compound & space group & theory & result & experimental value \\
\hline
Be3RhN3 & P63/mmc & HSE06 & computed Eg (direct) 2.68 eV & - \\
Pd3BrCl5 & P1, no. 1 & HSE06 & computed Eg (direct) 2.06 eV & - \\
AcNbO4 & I41/a & HSE06 & computed Eg (direct) 6.08 eV & - \\
CsSnSb & Imm2 & HSE06 & computed Eg (direct) 1.26 eV & - \\
TlSe-type InGaSe2 & I4/mcm & HSE06 & computed Eg (direct) 0.30 eV & - \\
PuMoH9 & P-6m2, no. 187 & r2SCAN & computed Eg (direct) 0.68 eV & - \\
3R-ZrCl2 & R3m & HSE06 & computed Eg (direct) 2.04 eV & - \\
Rb3Sb7 & R3c, no. 161 & HSE06 & computed Eg (direct) 1.80 eV & - \\
Ag2Au4S3 & Pnn2, no. 34 & HSE06 & computed Eg (direct) 1.72 eV & - \\
BiHfSbO6 & P312, no. 149 & r2SCANh & computed Eg (direct) 3.71 eV; mass density 8.13 g/cm^3; energy above the convex hull of competing phases 87 meV atom⁻¹ & - \\
Li2SiN2 & P-3m1, no. 164 & r2SCAN & computed Eg (direct) 3.49 eV & - \\
KUS2 & R-3m, no. 166 & r2SCANh & computed Eg (direct) 0.71 eV; mass density 5.05 g/cm^3 & - \\
BaCu2SnS4 & P3_121, no. 152 & HSE06 & computed Eg (direct) 1.79 eV; mass density 4.53 g/cm^3 & band gap 1.88 eV (UV-vis diffuse reflectance); BaCu2SnS4 (trigonal, P31): density 4.574 g/cm³ (single crystal, calculated from X-ray cell) \\
NaSnN & P63mc & r2SCANh & computed Eg (direct) 2.33 eV; mass density 4.98 g/cm^3 & - \\
SbBO3 & P21/c & HSE06 & computed Eg (direct) 5.02 eV & - \\
(C4H4N2)(C2Br4) & P-1 & r2SCAN+rVV10 & computed Eg (direct) 3.02 eV & - \\
LiAuBr2 & R-3m, no. 166 & HSE06 & computed Eg (direct) 3.96 eV & - \\
β-NaFeO2-type CdGeN2 & - & HSE06 & computed Eg (direct) 2.24 eV & - \\
KTeF5 & I4mm & PBE0 & computed Eg (direct) 7.77 eV; mass density 2.29 g/cm^3; energy above the convex hull of competing phases 38 meV atom⁻¹ & KTeF5 (Pbcm): density 3.547 g/cm³ (single crystal, 298 K, X-ray density) \\
RbZnSb & P2_13, no. 198 & HSE06 & computed Eg (direct) 1.54 eV & - \\
BaSrMo2O8 & C2/c, no. 15 & HSE06 & computed Eg (direct) 6.11 eV; mass density 3.72 g/cm^3; energy above the convex hull of competing phases 45 meV atom⁻¹ & BaSrMo2O8 (alloy, I41/a): band gap 4.71 eV (nanostructure, UV-visible absorption) \\
Ag2Te & Pm-3m, no. 221 & PBE & computed Eg (direct) 0.38 eV & - \\
TlInThF6 & Pm, no. 6 & HSE06 & computed Eg (direct) 3.44 eV; mass density 6.59 g/cm^3; energy above the convex hull of competing phases 56 meV atom⁻¹ & - \\
In2ZrBr6 & I4/m, no. 87 & HSE06 & computed Eg (direct) 3.24 eV & - \\